Calculated properties

formula & space group & case & experiment & method & remark & result \\
\hline
Al₃PAs₂ & I4̄m2 & +2.4% uniaxial strain along [001] & - & SCAN & - & volume 22.2 Å³ per atom \\
GaAl₂Sb₂As & P3m1 & - & - & hybrid DFT (HSE06) & - & calculated smallest direct gap 0.649 eV \\
GaTa & Cmmm & -1.5% uniaxial strain along [010] & - & MACE-MPA-0 (machine-learned potential) & without LO-TO splitting & highest zone-center phonon frequency 191 cm⁻¹ \\
LiLaW₂O₈ & I4̄ & - & - & DFT (r2SCAN) & - & calculated smallest direct gap 4.477 eV \\
In₄Ga₃As₇ & R3m & R3m order with 43% unlike pairs & - & DFT (r2SCAN) & doubtful: it includes the strain energy of another functional's geometry & formation energy -0.38 eV per atom \\
CsCl-type PdIn & - & - & - & DFT (PBEsol) & - & density of states within about 0.2 eV of the Fermi level 0.349 states/eV per atom; mean Fermi velocity 10.24 10⁵ m/s \\
TaSi₃C₂Ge₂ & P3m1 & at 4 GPa & - & DFT (PBE) & - & volume 14.1 Å³ per atom \\
HfZrNb2O8 & C222 & - & - & DFT (PBE) & - & volume 13.9 Å³ per atom \\
Au₂In₆Sn & P3̄m1 & +2.4% biaxial strain in the (0001) plane & - & DFT (PBEsol) & - & calculated band gap 0.00 eV \\
WC-type TaN & - & +1.2% uniaxial strain along [0001] & - & DFT (PBE) & - & mean transverse strain -0.199 % \\
V₂TaMoP₄ & P6̄m2 & -3% biaxial strain in the (0001) plane, other dimensions held & - & revPBE & - & density of states within about 0.4 eV of the Fermi level 0.368 states/eV per atom \\
Pb₂ZrTiO₆ & Pmm2 & - & - & DFT (PBE) & doubtful & mean electron effective mass 0.33 electron masses \\
CdZnO₂ & P4̄m2 & +0.75% uniaxial strain along [100] & - & DFT (PBE) & - & lattice constant c 4.924 Å; density 6.008 g/cm³; mean distance to the nearest neighbour 2.066 Å; shortest distance from Cd to its first shell of neighbours 2.216 Å; longest distance from Cd to its first shell of neighbours 2.217 Å; mean transverse strain -0.328 % \\
BiMnO3 & R3m & - & - & r2SCAN+rVV10 & doubtful & density of states within about 0.2 eV of the Fermi level 0.120 states/eV per atom; spin polarisation near the Fermi level 100 % \\
HfZr3Se8 & P-4m2 & - & - & DFT (PBE) & - & calculated smallest direct gap 0.355 eV \\
Li₃Ni₄SnO₈ & P1̄ & - & - & PBE+U & - & largest spin moment on one atom 1.760 μB \\
TaNbC & P3m1 & +3% uniaxial strain along [0001], other dimensions held & - & DFT (PBE) & - & mean distance to the nearest neighbour 2.209 Å; shortest distance from Ta to its first shell of neighbours 2.205 Å; longest distance from Ta to its first shell of neighbours 2.212 Å \\
Nb₂CN & P4/mmm & -1% biaxial strain in the (001) plane & - & PET-OMAD-S (machine-learned potential) & - & energy relative to the unstrained cell 5.076 meV/atom; mean in-plane stress, positive in tension -7.763 GPa \\
HfSnSe₄ & I4̄ & on the lattice of HfSnS4 & - & DFT (PBE) & - & mean distance to the nearest neighbour 2.536 Å; mean distance from the Se site to its 2 nearest neighbours 2.549 Å \\
cubic K₂SiF₆ & - & +3% biaxial strain in the (001) plane & unstrained K2SiF6 (Fm-3m): highest zone-centre phonon 740 cm⁻¹ (powder, infrared absorption in Nujol mull) & DFT (r2SCAN) & without LO-TO splitting & highest zone-center phonon frequency 747 cm⁻¹ \\
ScY₂Al₃N₆ & P3m1 & on the lattice of ScIn2Al3N6 & - & DFT (PBEsol) & - & mean distance to the nearest neighbour 1.963 Å; mean distance from the Y site to its 4 nearest neighbours 2.148 Å \\
PbBr₂ & - & 2D form, +1.2% biaxial strain in its plane & - & HSE06@PBE & - & ionization potential 7.48 eV \\
Sn₂ZrTiO₆ & P4/mmm & - & - & DFT (PBEsol) & - & lattice constant a 4.033 Å; lattice constant c 7.988 Å; density 6.038 g/cm³; mean distance to the nearest neighbour 2.129 Å; shortest distance from Sn to another atom 2.754 Å \\
Ge3S2Se & P-3m1 & - & - & AM05 & - & bulk modulus 65 GPa \\